{"compound": "NiAu", "space_group": "C2/m", "system": "-1% biaxial strain in the (100) plane", "method": "DFT (PBEsol)", "total magnetic moment per atom [μB per atom]": 0.16}
{"compound": "Sn2SSe", "space_group": "R-3m", "method": "DFT (PBE)", "ΔE_f [eV atom⁻¹]": -0.42}
{"compound": "HfGeN2", "space_group": "P4/mmm, no. 123", "method": "MACE-MPA-0 (machine-learned potential)", "bulk elastic modulus [GPa]": 163}
{"compound": "LaAlO3", "space_group": "I4/mcm", "method": "MACE-MPA-0+D3(BJ) (machine-learned potential)", "V/N [Å^3/atom]": 10.9, "observed": "LaAlO3 (Pm-3m): volume 11.11 Å³/atom (diffraction)"}
{"compound": "ordered Ga0.5Al0.5Sb", "space_group": "P3m1, no. 156", "method": "revPBE", "remark": "doubtful: the gap is so narrow that the bands may be crossed or inverted", "theoretical minimum direct band gap [eV]": 0.056}
{"compound": "A7 Sb", "system": "started as R-3m", "method": "PBE+D3(BJ)", "unit-cell edge length a [Å]": 4.325, "lattice parameter c [Å]": 11.03, "D_calc [g/cm3]": 6.792, "nearest-neighbor distance averaged over all atoms [Å]": 2.934, "shortest Sb–X distance (X any atom) [Å]": 2.934, "observed": "a = 4.307, c = 11.273 Å (A7, 299 K), density 6.69 g/cm³ (300 K)"}
{"compound": "CsSrCl3", "space_group": "P1, no. 1", "system": "+2.25% shear strain between [100] and [010]", "method": "DFT (LDA)", "theoretical minimum direct band gap [eV]": 4.734}
{"compound": "Sn3GeSi2N8", "space_group": "Pm, no. 6", "system": "-0.8% biaxial strain in the (010) plane", "method": "PBE+D3(BJ)", "remark": "doubtful", "m_h* (harmonic average over directions) [m0]": 2.087}
{"compound": "CdZnS2", "space_group": "P3m1", "method": "BLYP", "V/N [Å^3/atom]": 24.0}
{"compound": "Ba2SnTiO6", "space_group": "P4/mmm, no. 123", "system": "+1.5% biaxial strain in the (110) plane", "method": "DFT (PBEsol)", "out-of-plane strain ε_⊥ for the (110) orientation [%]": -0.957}
{"compound": "CeO", "space_group": "R3m, no. 160", "method": "DFT (PBE)", "remark": "not the ground state", "V/N [Å^3/atom]": 20.8}
{"compound": "ordered AgCl0.5Br0.5", "space_group": "R-3m, no. 166", "system": "+1.5% biaxial strain in the (0001) plane", "method": "DFT (PBE)", "theoretical E_g [eV]": 0.74}
{"compound": "Rb4SnO4", "space_group": "P-1, no. 2", "system": "+1% uniaxial strain along [100]", "method": "DFT (PBE)", "remark": "doubtful", "m_h* (harmonic average over directions) [m0]": 3.222}
{"compound": "θ-Fe3C", "method": "WC", "total magnetic moment per atom [μB per atom]": 1.53, "observed": "saturation moment per atom 1.2 μB (cementite, 291 K, average per Fe atom at 18 C)"}
{"compound": "CoHf2", "space_group": "Fm-3m, no. 225", "method": "RPBE", "density of electronic states g(E) within roughly 0.2 eV on either side of the Fermi level [states/eV per atom]": 0.843, "average electron speed at the Fermi level [10⁵ m/s]": 3.562, "Voigt–Reuss–Hill shear modulus [GPa]": 27.86, "Young's modulus E in the Hill approximation [GPa]": 77.91, "elastic tensor component C11 [GPa]": 236.5, "elastic tensor component C12 [GPa]": 73.24}
{"compound": "SrGeCrNbO6", "space_group": "F-43m, no. 216", "system": "on the lattice of SrSnCrNbO6", "method": "DFT (PBE)", "highest spin magnetic moment among all atomic sites [Bohr magnetons]": 2.645}